Simulation summary

Q: What does DFT-PBEsol give for Ga₂AlNP₂ (No. 44) (remark: without LO-TO splitting)?
A: The top zone-centre optical mode is 528 cm⁻¹.

Q: What does PET-OMAD-S (machine-learned potential) give for CaMg₂Sb₂ (No. 164) (remark: without LO-TO splitting)?
A: The top zone-centre optical mode is 240 cm⁻¹.

Task: estimate the DFT-PBEsol result for rocksalt BaSe (No. 225) (at p = 2 GPa) (remark: without LO-TO splitting).
Answer: top zone-centre optical mode 119 cm⁻¹
Experiment gives BaSe (Fm-3m) at ambient pressure a highest zone-centre phonon of 100 cm⁻¹ (infrared reflection TO mode).

Q: What does MACE-MPA-0 (machine-learned potential) give for RuMo (R-3m) (remark: without LO-TO splitting)?
A: The top zone-centre optical mode is 61 cm⁻¹.

Task: estimate the DFT-r2SCAN result for TiWN (I41md) (remark: without LO-TO splitting).
Answer: top zone-centre optical mode 633 cm⁻¹

Q: What does DFT-PBEsol give for GaBAs₂ (No. 166) (remark: without LO-TO splitting)?
A: The top zone-centre optical mode is 273 cm⁻¹.

Task: estimate the DFT-r2SCAN result for CrB-type NiB (biaxial ε_∥ = +3%, (001) plane) (remark: without LO-TO splitting).
Answer: top zone-centre optical mode 802 cm⁻¹

Q: What does PET-OMat-S (machine-learned potential) give for TaNbMoC₂ (No. 160) (remark: without LO-TO splitting)?
A: The top zone-centre optical mode is 628 cm⁻¹.

Task: estimate the DFT (LDA) result for ScAu2 (I4/mmm) (remark: without LO-TO splitting).
Answer: top zone-centre optical mode 223 cm⁻¹

Task: estimate the DFT-PBEsol result for zincblende ZnS (biaxial ε_∥ = -1.5%, (001) plane) (remark: without LO-TO splitting).
Answer: top zone-centre optical mode 289 cm⁻¹
When unstrained ZnS (F-43m) is measured, the highest zone-centre phonon is 278 cm⁻¹ (at 16 K, by Raman scattering).

Task: estimate the DFT-PBEsol result for α-quartz SiO₂ (No. 152) (under uniaxial strain of +3.6% in the [0001] direction) (remark: without LO-TO splitting).
Answer: top zone-centre optical mode 1152 cm⁻¹
Experimentally, unstrained SiO2 (P3221) has a highest zone-centre phonon of 1157 cm⁻¹ (1.5 K, infrared reflectivity fit).

Q: What does DFT-PBEsol give for AlB2-type YB2 (P6/mmm) (remark: without LO-TO splitting)?
A: The top zone-centre optical mode is 624 cm⁻¹.

Q: What does DFT-PBEsol give for TiCu (No. 156) (remark: without LO-TO splitting)?
A: The top zone-centre optical mode is 244 cm⁻¹.

Q: What does DFT-PBEsol give for rocksalt CaS (No. 225) (remark: without LO-TO splitting)?
A: The top zone-centre optical mode is 231 cm⁻¹.
Experiment gives it a highest zone-centre phonon of 229 cm⁻¹ (single crystal, infrared reflection).

Task: estimate the PET-MAD-S 1.6 (machine-learned potential) result for MgHgS₂ (No. 115) (in the unit cell of CdHgS₂) (remark: without LO-TO splitting).
Answer: top zone-centre optical mode 312 cm⁻¹

Task: estimate the DFT-PBEsol result for Sr2ZnN2 (I4/mmm) (at 20 GPa) (remark: without LO-TO splitting).
Answer: top zone-centre optical mode 755 cm⁻¹

Q: What does DFT-PBEsol give for MgO (Fm-3m) (-1.2% biaxial strain in the (001) plane) (remark: without LO-TO splitting)?
A: The top zone-centre optical mode is 423 cm⁻¹.
In the lab, unstrained MgO (rocksalt, Fm-3m) shows a highest zone-centre phonon of 396 cm⁻¹ (single crystal, 300 K, infrared spectroscopic ellipsometry).

Q: What does PET-OMAD-S (machine-learned potential) give for L10 TiGa (No. 123) (remark: without LO-TO splitting)?
A: The top zone-centre optical mode is 262 cm⁻¹.

Task: estimate the DFT (LDA) result for ScAl₂N₃ (No. 119) (remark: without LO-TO splitting).
Answer: top zone-centre optical mode 763 cm⁻¹

Task: estimate the DFT-PBEsol result for fluorite CaF₂ (at p = 20 GPa) (remark: without LO-TO splitting).
Answer: top zone-centre optical mode 411 cm⁻¹
Experiment gives CaF2 (fluorite, Fm-3m) at ambient pressure a highest zone-centre phonon of 320 cm⁻¹ (Raman spectroscopy).

Task: estimate the DFT-PBEsol result for AlNiBN (No. 129) (remark: without LO-TO splitting).
Answer: top zone-centre optical mode 1374 cm⁻¹

Q: What does rev-vdW-DF2 give for B2PSb (R3m) (remark: without LO-TO splitting)?
A: The top zone-centre optical mode is 746 cm⁻¹.

Q: What does DFT-PBEsol give for collapsed tetragonal CaFe₂As₂ (remark: without LO-TO splitting)?
A: The top zone-centre optical mode is 334 cm⁻¹.

Task: estimate the DFT-PBEsol result for Ti₂RuCu (No. 99) (remark: without LO-TO splitting).
Answer: top zone-centre optical mode 306 cm⁻¹